DFT results

| compound | space group | system | method | remark | result | experiment |
|---|---|---|---|---|---|---|
| ScBiRu2O6 | R3 | neutral O interstitial, 30-atom cell | r2SCAN meta-GGA | doubtful: the average over energy may be far from the value at the Fermi level itself, and can even change the other way | density of states within about 0.4 eV of the Fermi level 0.606 states/eV per atom | - |
| WC-type niobium nitride | - | - | DFT (PBEsol) | doubtful: it relaxed to a cell whose proportions differ from the given one's by over 8% | density of states within about 0.4 eV of the Fermi level 0.157 states/eV per atom; shear modulus (Hill average) 228.0 GPa; Young's modulus (Hill average) 558.6 GPa; Poisson's ratio (Hill average) 0.225; longitudinal speed of sound in a polycrystal 8.778 km/s; transverse speed of sound in a polycrystal 5.228 km/s | NbN (hexagonal epsilon-NbN, P63/mmc): shear modulus = 200.5 GPa (ceramic, 300 K, ultrasonic interferometry), Poisson's ratio = 0.272 (ceramic, 300 K, ultrasonic interferometry), longitudinal speed of sound = 8.77 km/s (ceramic, 300 K, ultrasonic interferometry), transverse speed of sound = 4.91 km/s (ceramic, 300 K, ultrasonic interferometry); NbN (hexagonal): Young's modulus = 480 GPa |
| Ag3 Au1 | #12 | neutral Au monovacancy, calculated in a cell of 36 atoms | vdW-DF-C09 | - | density of states within about 0.4 eV of the Fermi level 0.266 states/eV per atom | - |
| Co3NiGe8 | C2 | - | BEEF-vdW | - | density of states within about 0.4 eV of the Fermi level 0.339 states/eV per atom | - |
| F6 Nb1 Rb2 | #164 | Cl atom occupying a F lattice site, on 1 of 18 sublattice sites | r2SCAN+rVV10 | - | density of states within about 0.4 eV of the Fermi level 0.829 states/eV per atom | - |
| C1 Lu3 Tl1 | #221 | Si atom occupying a C lattice site, on 1 of 8 sublattice sites | DFT (PBEsol) | doubtful | density of states within about 0.4 eV of the Fermi level 0.345 states/eV per atom | - |
| Cu3 Si2 Sr1 | #194 | - | r2SCAN+rVV10 | - | density of states within about 0.4 eV of the Fermi level 0.362 states/eV per atom | - |
| Ge2 O1 Sc4 | #139 | Bi atom occupying a Ge lattice site, on 1 of 10 sublattice sites | DFT (PBEsol) | - | density of states within about 0.4 eV of the Fermi level 0.780 states/eV per atom | - |
| C1 Cr1 N2 Ti2 | #107 | neutral N monovacancy (next to 1 Cr and 5 Ti), calculated in a cell of 30 atoms | r2SCAN+rVV10 | not the ground state | density of states within about 0.4 eV of the Fermi level 0.256 states/eV per atom; spin polarisation near the Fermi level -12.62 %; net spin moment of the cell 12.14 μB; largest spin moment on one atom 2.365 μB | - |
| Cr3 Mo4 | #191 | neutral Mo monovacancy (15-fold site), calculated in a cell of 28 atoms | DFT (PBEsol) | - | density of states within about 0.4 eV of the Fermi level 0.962 states/eV per atom | - |
| Cu2 Y1 Zn1 | #62 | neutral antisite Y on the Cu sublattice (9-fold site), calculated in a cell of 32 atoms | r2SCAN+D3(BJ) | - | density of states within about 0.4 eV of the Fermi level 0.492 states/eV per atom | - |
| Fe3 Sc1 | #166 | neutral Sc monovacancy (16-fold site), calculated in a cell of 36 atoms | r2SCAN meta-GGA | - | density of states within about 0.4 eV of the Fermi level 0.787 states/eV per atom; spin polarisation near the Fermi level -58.23 %; net spin moment of the cell 59.46 μB; largest spin moment on one atom 2.712 μB | - |
| Au1 Co3 Sb12 | #148 | neutral antisite Co on the Sb sublattice (next to 2 Co), calculated in a cell of 32 atoms | r2SCAN+rVV10 | - | density of states within about 0.4 eV of the Fermi level 0.329 states/eV per atom; spin polarisation near the Fermi level -2.54 %; net spin moment of the cell 2.618 μB; largest spin moment on one atom 2.079 μB | - |
| Ag1 Au4 Bi2 In3 | #156 | Sn atom occupying a Bi lattice site (11-fold site), on 1 of 6 sublattice sites | DFT (PBEsol) | - | density of states within about 0.4 eV of the Fermi level 0.380 states/eV per atom | - |
| Ga2 Nb1 Ta2 | #127 | - | DFT (PBEsol) | - | density of states within about 0.4 eV of the Fermi level 0.369 states/eV per atom | - |
| L21 TiCu₂Al | - | Cr atom occupying a Ti lattice site, on 1 of 8 sublattice sites | r2SCAN meta-GGA | - | density of states within about 0.4 eV of the Fermi level 0.409 states/eV per atom; spin polarisation near the Fermi level 14.93 %; net spin moment of the cell 3.535 μB; largest spin moment on one atom 3.519 μB | - |